Computed values

DFT-PBEsol run on Cu₂ZnSnS₄ in Ama2, orthorhombic finished: energy of formation = -0.41 eV/atom; vs experimental value: Cu2ZnSnS4 (I-4): formation enthalpy = -467.6 kJ/mol